Calculated properties

Task: estimate the HSEsol+SOC result for B4 Ca1 Zr1 (space group P6/mmm).
Answer: average volume per atom 11.0 Å³ per atom

Task: estimate the PBEsol result for Co1 La6 O12 (space group R3̄).
Answer: average volume per atom 15.2 Å³ per atom

Task: estimate the GW (G0W0@r²SCAN) result for Ba1 Li1 S1 Sc1 Se2 (space group Cmcm) (+2% isotropic strain within the (100) plane).
Answer: calculated smallest direct gap 2.914 eV

Task: estimate the PBEsol result for Li1 O4 Rb1 Se1 (space group F4̄3m) (remark: doubtful).
Answer: harmonic mean of the directional hole effective masses 2.273 m0

Task: estimate the PBEsol+D3(BJ) result for Ca1 Cs2 S1 Se3 Zn2 (space group Cm) (remark: doubtful).
Answer: harmonic mean of the directional hole effective masses 0.633 m0

Q: What does GFN1-xTB (tight binding) give for wurtzite GaP (+1.5% isotropic strain within the (112̄0) plane)?
A: The average volume per atom is 23.0 Å³ per atom.
Experimentally, unstrained GaP (F-43m) has a volume of 20.24 Å³/atom (diffraction).

Task: estimate the PBEsol result for I5 K1 Li3 Tl1 (space group Cm).
Answer: harmonic mean of the directional hole effective masses 1.299 m0, polycrystalline shear modulus in the Voigt-Reuss-Hill approximation 7.01 GPa, E_VRH 18.23 GPa, maximum zone-centre phonon frequency ω_max of the modelled cell 319.8 cm⁻¹, mixing energy relative to K₂Li₃I₅ and Tl₂Li₃I₅ in the C2/m structure 0.632 meV per atom and Poisson's ratio from the Hill-averaged bulk and shear moduli 0.300

Task: estimate the PBEsol result for HfGe3Zr4N2 (space group Fmmm).
Answer: near-Fermi-level density of states (DOS, window half-width ≈ 0.2 eV) 0.654 states/eV per atom, polycrystalline shear modulus in the Voigt-Reuss-Hill approximation 47.85 GPa, E_VRH 126.4 GPa, Poisson's ratio from the Hill-averaged bulk and shear moduli 0.321, polycrystalline longitudinal sound velocity 4.865 km/s and v_t (polycrystal) 2.497 km/s

Q: What does PBEsol give for H1 Na1 Rb2 Te1 (space group P4/mmm)?
A: The harmonic mean of the directional hole effective masses is 0.621 m0, the polycrystalline shear modulus in the Voigt-Reuss-Hill approximation is 10.38 GPa, the E_VRH is 25.93 GPa, the C11 is 38.32 GPa and the C12 is 0.11 GPa.

Task: estimate the PET-OMat-S (machine-learned potential) result for Ir1 Ti1 W2 (space group P4₂/mmc).
Answer: bulk modulus B_0 260 GPa

Q: What does LDA give for Ga3 Y2 Zn1 (space group P3m1) (remark: doubtful: it includes the strain energy of another functional's geometry)?
A: The formation energy from the elements is -0.67 eV per atom.

Task: estimate the HSE06 result for K2SCl6 (space group Fm-3m).
Answer: calculated smallest direct gap 3.020 eV

Task: estimate the PBEsol result for As1 Ca1 F1 Mg1 O4 (space group C2/c).
Answer: average volume per atom 12.1 Å³ per atom
Measurements on it find a volume of 12.11 Å³/atom (diffraction).

Q: What does HSE06 give for Ce1 Hg1 (space group Pm3̄m)?
A: The net magnetic moment μ is 0.73 μB per atom.

Task: estimate the r²SCAN+rVV10 result for Mo1 Te4 V1 (space group P6̄m2) (uniaxially strained by -1.5% along [11̄00]).
Answer: average transverse strain 0.355 %

Q: What does PBEsol give for Ba3CaTe4 (space group Cmmm)?
A: The formation energy from the elements is -1.70 eV per atom.

Q: What does vdW-DF2 give for Ag1 Sc1 Se2 (space group P2/m) (remark: doubtful: it includes the strain energy of another functional's geometry)?
A: The formation energy from the elements is -1.11 eV per atom.

Q: What does r2SCAN give for Mg3ZnO4 (space group Cmmm) (at 4 GPa)?
A: The a-axis length is 5.916 Å, the lattice parameter b is 8.370 Å, the c lattice constant is 2.963 Å, the crystal density is 4.579 g/cm3, the average nearest-neighbor distance is 2.080 Å and the minimum first-shell distance around O is 2.067 Å.

Q: What does DD-r²SCANH give for Ca4Bi6O13 (space group Amm2) (at 20 GPa)?
A: The calculated smallest direct gap is 3.184 eV.
Experimentally, Ca4Bi6O13 (Amm2) at ambient pressure has a band gap of 2.82 eV (powder, diffuse reflectance).

Task: estimate the PBEsol result for C1 Hf3 N3 Ti1 (space group Pmm2).
Answer: lowest zone-center optical phonon frequency (negative if imaginary) 117.8 cm⁻¹, λ 0.554 and electron mean free path at room temperature 6.118 nm

Task: estimate the r2SCAN result for Hg2 S1 Se2 Zn1 (space group Cmc2₁) (remark: doubtful: the gap is so narrow that the bands may be inverted).
Answer: m_e* 0.04 m0

Task: estimate the PET-MAD-S 1.6 (machine-learned potential) result for α-SnS (space group Pnma) (remark: without LO-TO splitting).
Answer: maximum zone-center phonon frequency (no LO-TO splitting) 278 cm⁻¹

Q: What does HSE06 give for Al1 Pt5 (space group P4/mmm)?
A: The average volume per atom is 14.8 Å³ per atom.

Task: estimate the r2SCAN result for Nb3 Sc2 Zn1 (space group P4/mmm).
Answer: average volume per atom 18.8 Å³ per atom

Q: What does r2SCAN give for Mo1 Ta2 W4 (space group R3̄m) (uniaxially strained by +0.8% along [0001])?
A: The calculated band gap is 0.00 eV.

Task: estimate the optB88-vdW result for Ge1 Pb2 Sn1 (space group Pmm2).
Answer: near-Fermi-level density of states (DOS, window half-width ≈ 0.2 eV) 0.275 states/eV per atom

Task: estimate the PBEsol result for Mo3 W1 (space group Pm3̄n).
Answer: average volume per atom 15.7 Å³ per atom

Task: estimate the PET-OMAD-S (machine-learned potential) result for Mg1 N2 V1 (space group R3̄m).
Answer: lowest zone-center optical phonon frequency (negative if imaginary) 215.5 cm⁻¹

Task: estimate the HSE06 result for Ga3 Mg2 Ru1 (space group R3̄m) (-3% isotropic strain within the (0001) plane).
Answer: near-Fermi-level density of states (DOS, window half-width ≈ 0.2 eV) 0.256 states/eV per atom, energy difference ΔE with respect to the unstrained lattice 18.25 meV per atom and average in-plane stress (tensile positive) -6.372 GPa

Task: estimate the MS2 result for Nb2 Pd1 (space group I4/mcm) (-0.8% isotropic strain within the (001) plane).
Answer: near-Fermi-level density of states (DOS, window half-width ≈ 0.2 eV) 1.089 states/eV per atom

Q: What does PBEsol give for Sr4Al6O12Te (space group I-43m)?
A: The average volume per atom is 17.9 Å³ per atom.

Q: What does r2SCAN give for C6 Ca1 Mg1 N6 O6 Sr1 (space group R3)?
A: The orientationally averaged electronic relative permittivity ε_r,∞ is 3.273, the direction-averaged n(0) is 1.809 and the Δn (n_e − n_o) is -0.309.